Ag4CdGe2S7 (space group Cc), Bi incorporated on the Ge sublattice (site 1 of 2), 1 of 4 replaced by r2SCAN+rVV10 => calculated largest energy gap near the Fermi level 1.142 eV, calculated energy separation between the highest filled and lowest empty states 0.000 eV
Mg3S5Se2Zn4 (space group R3m), Br incorporated on the Se sublattice (next to 4 Mg), 1 of 6 replaced by HSE06 (remark: doubtful: the k-mesh, or the interpolation on it, may be too coarse) => calculated largest energy gap near the Fermi level 2.251 eV
La4Zr3O12 (lanthanum zirconium oxide) (space group R-3), Cl incorporated on the O sublattice (4-fold site), 1 of 24 replaced by r2SCAN+D3(BJ)-ATM => calculated largest energy gap near the Fermi level 4.250 eV, calculated energy separation between the highest filled and lowest empty states 0.000 eV
LiRhSe2 (lithium rhodium selenide) (space group P-3m1), neutral interstitial Ar, 36-atom host supercell by DD-r2SCANH => calculated largest energy gap near the Fermi level 0.897 eV, calculated energy separation between the highest filled and lowest empty states 0.897 eV
Ag3PSe4 (space group P-43n), Mo incorporated on the P sublattice, 1 of 4 replaced by HSE06 (remark: doubtful: a hybrid seldom loses a moment, so this one has probably kept a false state from its start) => calculated largest energy gap near the Fermi level 0.664 eV, calculated energy separation between the highest filled and lowest empty states 0.000 eV, cell spin magnetic moment 0.000 μB, largest atomic spin magnetic moment 0.000 μB
Lu2Si2O7 (lutetium pyrosilicate) (space group P21/c), neutral O vacancy (site 3 of 4), 44-atom host supercell by HSE06 => calculated largest energy gap near the Fermi level 4.286 eV, calculated energy separation between the highest filled and lowest empty states 4.286 eV [experiment: undoped Lu2Si2O7 (C2/m): optical gap = 7.15 eV (10 K, exciton peak in synchrotron VUV luminescence excitation)]
BiGaO2S (space group P4mm), P incorporated on the S sublattice, 1 of 6 replaced by HSE06 => calculated largest energy gap near the Fermi level 0.873 eV, calculated energy separation between the highest filled and lowest empty states 0.748 eV, cell spin magnetic moment 1 μB, largest atomic spin magnetic moment 0.317 μB
Al7AsP6 (space group Imm2) by GGA-PBEsol => calculated largest energy gap near the Fermi level 1.272 eV, calculated energy separation between the highest filled and lowest empty states 1.272 eV
Fe2TiO5 (ferric titanate) (space group C2/c), Co incorporated on the Fe sublattice, 1 of 8 replaced by HSE06 => calculated largest energy gap near the Fermi level 2.862 eV, calculated energy separation between the highest filled and lowest empty states 2.862 eV, cell spin magnetic moment 1 μB, largest atomic spin magnetic moment 4.038 μB [experiment: undoped Fe2TiO5 (Cmcm): band gap = 2.18 eV]
Ga3In3Se5Te (space group P3m1), neutral Ga vacancy (site 1 of 3), 48-atom host supercell by HSE06+D3(BJ) => calculated largest energy gap near the Fermi level 0.793 eV, calculated energy separation between the highest filled and lowest empty states 0.000 eV
Sc2S3 (scandium(III) sulfide) (space group R-3), neutral Sc vacancy (site 1 of 3), 30-atom host supercell by GGA-PBEsol => calculated largest energy gap near the Fermi level 1.143 eV, calculated energy separation between the highest filled and lowest empty states 0.000 eV [experiment: undoped Sc2S3 (Fddd): band gap = 2.8 eV]
zincblende gallium nitride, W incorporated on the Ga sublattice, 1 of 16 replaced by r2SCANh (remark: doubtful: the moment doesn't fit the electron count, so bands are partly filled on this k-mesh) => calculated largest energy gap near the Fermi level 2.065 eV, calculated energy separation between the highest filled and lowest empty states 0.000 eV, cell spin magnetic moment 2 μB, largest atomic spin magnetic moment 1.029 μB [experiment: undoped GaN (zinc-blende, F-43m): band gap = 3.27 eV (approximate value)]
Sc4InAlN6 (space group Pmm2), neutral Sc-on-Al antisite, 48-atom cell by DD-PBE0 => calculated largest energy gap near the Fermi level 1.424 eV, calculated energy separation between the highest filled and lowest empty states 1.424 eV
AgGaSe2 (AGSe) (space group P-4m2) by mBEEF => calculated largest energy gap near the Fermi level 0.434 eV, calculated energy separation between the highest filled and lowest empty states 0.434 eV [experiment: AgGaSe2 (I-42d): band gap = 1.8 eV]
B2CoO6Sr2 (space group C2/m), Lu incorporated on the Sr sublattice, 1 of 6 replaced by HISS (remark: not the ground state; doubtful) => calculated largest energy gap near the Fermi level 3.087 eV [experiment: undoped B2CoO6Sr2 (C2/m): band gap = 3.5 eV (powder, UV-vis diffuse reflectance)]
NaCr5Se8 (sodium chromium selenide) (space group C2/m), neutral Se vacancy (site 4 of 4), 28-atom host supercell by N12-SX => calculated largest energy gap near the Fermi level 0.606 eV, calculated energy separation between the highest filled and lowest empty states 0.606 eV, cell spin magnetic moment 32 μB, largest atomic spin magnetic moment 3.501 μB
YSc6GaN8 (yttrium scandium gallium nitride) (space group Pmm2), P incorporated on the N sublattice (site 4 of 8), 1 of 16 replaced by HSE06 => calculated largest energy gap near the Fermi level 0.703 eV, calculated energy separation between the highest filled and lowest empty states 0.703 eV
MgZnMo2O8 (magnesium zinc molybdenum oxide) (space group P2), Ta incorporated on the Mo sublattice (site 1 of 2), 1 of 4 replaced by r²SCAN => calculated largest energy gap near the Fermi level 2.755 eV, calculated energy separation between the highest filled and lowest empty states 0.000 eV
MgPbSSe (space group P2/m), neutral S vacancy, 32-atom cell by LAK => calculated largest energy gap near the Fermi level 0.980 eV, calculated energy separation between the highest filled and lowest empty states 0.980 eV
AgBC4N4 (space group P-43m) by RS-DDH => calculated largest energy gap near the Fermi level 8.111 eV, calculated energy separation between the highest filled and lowest empty states 8.111 eV
tetragonal palladium sulfide by SCAN0 => calculated largest energy gap near the Fermi level 1.719 eV, calculated energy separation between the highest filled and lowest empty states 1.719 eV [experiment: band gap = 1.6 eV (approximate, n-type)]
Pb8S5Se3 (space group Pmm2) by ωB97X => calculated largest energy gap near the Fermi level 4.846 eV, calculated energy separation between the highest filled and lowest empty states 4.846 eV
K2SrZn2S4 (potassium strontium zinc sulfide) (space group C2/m), neutral native Sr interstitial, 27-atom host supercell by DD-RSH-CAM => calculated largest energy gap near the Fermi level 2.827 eV, calculated energy separation between the highest filled and lowest empty states 2.827 eV
BaCu2O2 (barium copper oxide) (space group I41/amd), Na incorporated on the Ba sublattice, 1 of 6 replaced by HSE06 (remark: doubtful: the run may have ended in a false, metastable or unconverged electronic or spin state) => calculated largest energy gap near the Fermi level 2.508 eV
WMo3Se2Te6 (space group Cm), neutral W-on-Mo antisite (site 2 of 3), 24-atom cell by HSE06 => calculated largest energy gap near the Fermi level 1.007 eV, calculated energy separation between the highest filled and lowest empty states 1.007 eV
ScHf2NbO8 (scandium hafnium niobium oxide) (space group I-4), neutral Sc-on-Hf antisite defect (8-fold site), 24-atom host supercell by r²SCAN => calculated largest energy gap near the Fermi level 3.668 eV, calculated energy separation between the highest filled and lowest empty states 0.000 eV
Al6As3GaP4 (space group Imm2), Ge incorporated on the P sublattice (site 2 of 2), 1 of 8 replaced by PBE0-1/3 => calculated largest energy gap near the Fermi level 1.522 eV, calculated energy separation between the highest filled and lowest empty states 0.000 eV
Cl2HLa (space group R3m), neutral native La interstitial, 28-atom host supercell by mTASK => calculated largest energy gap near the Fermi level 4.660 eV, calculated energy separation between the highest filled and lowest empty states 0.918 eV
Na2SnF6 (sodium hexafluorostannate) (space group P-31m), Pb incorporated on the Na sublattice, 1 of 6 replaced by HSE06 => calculated largest energy gap near the Fermi level 5.415 eV, calculated energy separation between the highest filled and lowest empty states 0.000 eV
LiAgAl2Se4 (lithium silver aluminum selenide) (space group I-4), Cd incorporated on the Ag sublattice, 1 of 4 replaced by r²SCAN => calculated largest energy gap near the Fermi level 2.246 eV, calculated energy separation between the highest filled and lowest empty states 0.000 eV
Pb4SnSe2Te3 (space group Fmm2) by HSE06 (remark: doubtful) => calculated largest energy gap near the Fermi level 0.367 eV, calculated energy separation between the highest filled and lowest empty states 0.367 eV
Ba3MgFe2O9 (space group P-3m1) by r2SCAN+rVV10 => calculated largest energy gap near the Fermi level 0.682 eV, calculated energy separation between the highest filled and lowest empty states 0.682 eV